compound & symmetry & system & theory & remark & formation energy [eV atom⁻¹] & experiment \\
\hline
beta-Sn3N4 & - & starting from the P63 structure & PBEsol & doubtful & 0.22 & - \\
HgZnSTe & R3m & - & PET-OMat-S (machine-learned potential) & - & -0.35 & - \\
YSc2InN4 & I-4m2 & - & LDA & - & -1.69 & - \\
CdSn3O4 & P4mm & - & LAK & doubtful: it includes the strain energy of another functional's geometry & -1.33 & - \\
Pb2SbNbO6 & Pmm2 & - & PBEsol & - & -1.53 & - \\
PbGe3O8 & Cmmm & - & PBE & - & -1.31 & - \\
GaB5P6 & Cm & - & PBE & - & -0.28 & - \\
TaNb2CN2 & C2 & - & PBEsol & doubtful: it includes the strain energy of another functional's geometry & -1.08 & - \\
Zr2TiNiSi4 & Pm & - & PW91 & doubtful: it includes the strain energy of another functional's geometry & -0.60 & - \\
MgSn3O4 & Cm & - & r²SCAN+rVV10 & - & -1.55 & - \\
delta-AuSn & - & - & PET-MAD-S 1.6 (machine-learned potential) & - & -0.12 & formation enthalpy -30.5 kJ/mol (at 273 K, by metal solution calorimetry) \\
hexagonal ReB2 & P63/mmc & - & PW91 & - & -0.42 & - \\